First-principles data

## Ni-Cu compound NiCu (space group Pmma)
MEAM (force field) results
energy relative to the P-6m2 order: 4.127 meV/atom

## wurtzite indium(III) phosphide (space group P6_3mc)
DFT-PBEsol results
bulk modulus: 67 GPa
expt.: InP (cubic, F-43m): bulk modulus = 71 GPa

## Mn-Cr-Co compound Mn2CrCo (space group Pmm2)
WC results
density of states within about 0.2 eV of the Fermi level: 1.215 states/eV per atom
mean Fermi velocity: 2.665 10⁵ m/s

## platinum zirconium titanium sulfide (PtZrTiS6), two-dimensional structure
PBE+rVV10L results
formation energy: -1.02 eV per atom

## zinc germanium nitride (ZnGeN2) (space group P3m1), +2.25% biaxial strain in the (0001) plane
PET-OMat-S+D3(BJ) (machine-learned potential) results
volume: 12.1 Å³ per atom
expt.: unstrained ZnGeN2 (Pna21): volume = 11.40 Å³/atom (diffraction)

## rhodochrosite (MnCO3) (space group R-3c)
PBEsol+U results
largest spin moment on one atom: 4.649 μB
expt.: ordered moment = 5 μB (calcite, for Mn)

## Yb2RbTlS2Se2 (space group R3m), -3.6% biaxial strain in the (0001) plane, other dimensions held
DFT-PBEsol results
energy relative to the unstrained cell: 21.81 meV/atom
mean in-plane stress, positive in tension: -4.030 GPa

## hafnium platinum sulfide (HfPtS4) (space group P2/m), -0.8% uniaxial strain along [001]
GW (G₀W₀@PBE) results
remark: doubtful: the step to a band edge, which was taken from another method's bands, may not hold here
calculated smallest direct gap: 1.493 eV

## ordered ZrGa1.5Al1.5 (space group I-4m2), -0.8% biaxial strain in the (001) plane
PET-OMAD-S (machine-learned potential) results
energy relative to the unstrained cell: 1.375 meV/atom
mean in-plane stress, positive in tension: -1.680 GPa

## Be4I5Br3 (space group P1)
r²SCAN+D3(BJ) results
hole mass (harmonic mean over directions): 2.949 m_e

## copper zinc oxide (Cu2ZnO4) (space group I4_1/a), +0.5% biaxial strain in the (110) plane
PET-OMAD-S (machine-learned potential) results
energy relative to the unstrained cell: 0.244 meV/atom
mean in-plane stress, positive in tension: 0.830 GPa

## W2Mo2STe7 (space group Pm), +1% uniaxial strain along [100]
rev-vdW-DF2 results
calculated band gap: 0.60 eV